Compound; Symmetry; Case; Functional; Remark; Cell volume per atom [Å³ per atom]; experiment
ordered PbSe0.5Te0.5; Pmc2_1, no. 26; biaxial ε∥ = -1.5%, (100) plane; MACE-MPA-0 (machine-learned potential); -; 33.0; -
TiO2-II; -; ε_[001] = +1%, uniaxial; DFT-PBEsol; -; 10.2; unstrained TiO2 (P42/mnm): volume = 10.39 Å³/atom (diffraction)
CsCl-type AgI; -; -; GFN1-xTB (tight binding); -; 27.0; AgI (P6mm): volume = 34.45 Å³/atom (diffraction)
Ni3Hg2Ga; P4/mmm; +0.75% uniaxial strain along [110]; PET-OMat-S (machine-learned potential); -; 14.6; -
SnCuNi2; F-43m, no. 216; -; DFT-PBE; -; 13.5; SnCuNi2 (Fm-3m): volume = 13.05 Å³/atom (diffraction)
Hf2SrPbO6; Amm2, no. 38; -; SevenNet-l3i5 (machine-learned potential); -; 14.4; -
Ge2N2O; Cmc2_1, no. 36; -; DFT-PBE; -; 14.3; volume = 13.68 Å³/atom (diffraction)
Fe2CsSiAs; I4mm, no. 107; biaxial ε∥ = +1%, (001) plane; DFT-PBEsol; -; 21.0; -
PtTi3Si4; Pm, no. 6; biaxial ε∥ = +1.5%, (001) plane; DFT-PBE; -; 15.1; -
Au3SbBi2; P3m1, no. 156; -; PET-OMAD-S (machine-learned potential); -; 26.4; -
GaAgOS; P3m1, no. 156; at 7.5 GPa; DFT-PBEsol; -; 15.1; -
Al2NiB6; R-3m, no. 166; -; DFT-PBE; -; 8.4; -
PtIrW2; Pmm2, no. 25; ε_[010] = +3%, uniaxial; DFT-r2SCAN; -; 15.3; -
Ni3Pt2Co; Cm, no. 8; biaxial ε∥ = +1.6%, (100) plane; EAM (force field); -; 12.0; -
GaK3F6; Fm-3m, no. 225; -; PET-OMat-S (machine-learned potential); -; 17.4; volume = 16.26 Å³/atom (diffraction)
SnO2; Cc, no. 9; -; vdW-DF-cx; -; 20.2; SnO2 (P42/mnm): volume = 11.91 Å³/atom (diffraction)
Ni2CoIrSi4; Pm, no. 6; biaxial ε∥ = -1.2%, (001) plane; GFN1-xTB (tight binding); doubtful: it relaxed to a cell whose proportions differ from the given one's by over 8%; 13.6; -
Al5GaP3As3; P3m1, no. 156; biaxial ε∥ = +1%, (0001) plane; PBEsol+D3(BJ); -; 21.5; -
delta-YH2; Fm-3m; -; MS2; -; 11.6; volume = 11.71 Å³/atom (diffraction)
Mo2SSe3; P3m1; -1% biaxial strain in the (0001) plane; DFT (LDA); -; 18.5; -
PbSi4C2Ge3; R3m; +2.4% biaxial strain in the (0001) plane; rev-vdW-DF2; -; 18.3; -
ordered Ni2Ge0.25Si0.75; Imm2, no. 44; at 6 GPa; MACE-MPA-0 (machine-learned potential); -; 10.9; -
BiSn; Fm-3m; -; rSCAN; -; 31.6; -
PbCd2Li4GeS8; Pm, no. 6; at 0.5 GPa; PET-MAD-S 1.6 (machine-learned potential); -; 22.2; -